crystal, symmetry, observed, method, result
ScCoSi, #62, -, r²SCAN, formation energy from the elements -0.79 eV per atom
HgPO2F2, #2, -, HSE06, calculated direct gap Eg^dir 4.39 eV
Sr2Mg2Hg, #71, -, r²SCAN, "fraction of incident solar radiation absorbed by a flat surface 32 %; −ε′/ε″ (350 nm) 0.89; 350 nm reflectivity 55 %; daylight transmittance at a film thickness of 10 nm 41 %; reflectivity difference ΔR between polarisations at λ = 350 nm 23 points; Ep,mid/Ep,max of the three principal plasma energies 0.83"
AlSnO(BO3), #62, "band gap 3.73 eV (powder, UV/Vis diffuse reflectance)", HSE06, calculated E_gap 3.66 eV
TlTe2, #164, -, "r²SCAN+rVV10, from the optical spectrum", intraband plasma frequency 7.35 eV
Na5CaSnSb, #187, -, G0W0 from r²SCAN (with r²SCAN's spin-orbit coupling added), calculated minimum direct band gap (G0W0+SOC) 0.78 eV; calculated offset of the smallest direct gap above the band gap in G0W0 with SOC 0.00 eV
LiCu4In, #216, -, r²SCAN, "r2SCAN electron-phonon resistivity at 300 K in the lowest-resistivity direction 9.07 uOhm cm; r2SCAN electrical resistivity anisotropy ratio (max/min) 1; phonon contribution to the resistivity at 77 K (Ziman formula, r2SCAN meta-GGA) 1.61 uOhm cm; temperature coefficient of the phonon-limited resistivity at 300 K in r2SCAN 0.36 % per K; τ_Drude (300 K, r2SCAN) 11.5 fs; r2SCAN plasma frequency 6.84 eV"
Li5TiP3, #12, -, r²SCAN+rVV10, formation energy from the elements -0.87 eV per atom